## β-GaS (space group P63/mmc)
HSE06@PBE results
calculated lowest direct band-gap energy E_dir: 2.445 eV
experiment: smallest direct gap 3.05 eV (hexagonal)

## ordered Hf0.5Ti0.5SSe, ultrathin sheet, +1.5% biaxial strain in its plane
DFT (PBE) results
calculated lowest direct band-gap energy E_dir: 0.256 eV

## ordered Hf0.75Ti0.25N (space group C2/m, #12), +1.5% biaxial strain in the (010) plane
DFT (PBE) results
DOS within ~0.2 eV of EF: 0.382 states/eV per atom
E_strained − E_unstrained: 7.747 meV/atom
half-trace of the in-plane stress tensor (compression negative): 7.171 GPa

## Pb3Ge3Si4 (space group Imm2, #44)
revPBE results
DOS within ~0.2 eV of EF: 0.212 states/eV per atom

## LiI (space group Fm-3m)
MACE-MPA-0 (machine-learned potential) results
remark: without LO-TO splitting
highest optical phonon frequency at Γ: 88 cm-1
experiment: LiI (Fm-3m): highest zone-centre phonon 144 cm⁻¹ (film, far-infrared transmission)

## ordered IrNiGe0.75Si1.25 (space group Pm, #6), +3.6% shear strain between [100] and [001]
DFT (PBE) results
DOS within ~0.4 eV of EF: 0.340 states/eV per atom

## ScAg4 (space group I4/m)
PET-MAD-S 1.6 (machine-learned potential) results
formation energy: -0.19 eV per atom

## TaNb3N4 (space group P-6m2), +1.6% uniaxial strain along [11-20]
DFT (PBE) results
DOS within ~0.2 eV of EF: 0.201 states/eV per atom
E_strained − E_unstrained: 4.043 meV/atom
stress along the uniaxial loading direction (positive for tension): 7.571 GPa

## MnTe (space group Cmc21, #36)
HSE06 hybrid DFT results
largest local magnetic moment (spin contribution): 4.386 μB
experiment: MnTe (NiAs type, P63/mmc): ordered moment 5 μB (for Mn)

## HfZrW3Ti3Si8 (space group Pmm2), -1.2% biaxial strain in the (001) plane
DFT (PBE) results
volume: 15.6 Å³ per atom

## WHf3Se2Te6 (space group P3m1), on the lattice of WMo3Se2Te6
rev-vdW-DF2 results
DOS within ~0.4 eV of EF: 0.649 states/eV per atom

## wurtzite MgTe (space group P63mc), -1% biaxial strain in the (11-20) plane
DFT (PBEsol) results
a: 4.541 angstrom
c: 7.340 angstrom
density: 3.809 g cm⁻³
mean distance to the closest neighbouring atom: 2.777 angstrom
minimum first-shell distance around Mg: 2.777 angstrom
longest Mg–X distance (X = first-shell neighbor): 2.783 angstrom
experiment: unstrained MgTe (wurtzite, P63mc): a = 4.53, c = 7.38 Å, density 3.86 g/cm³ (calculated (X-ray) density)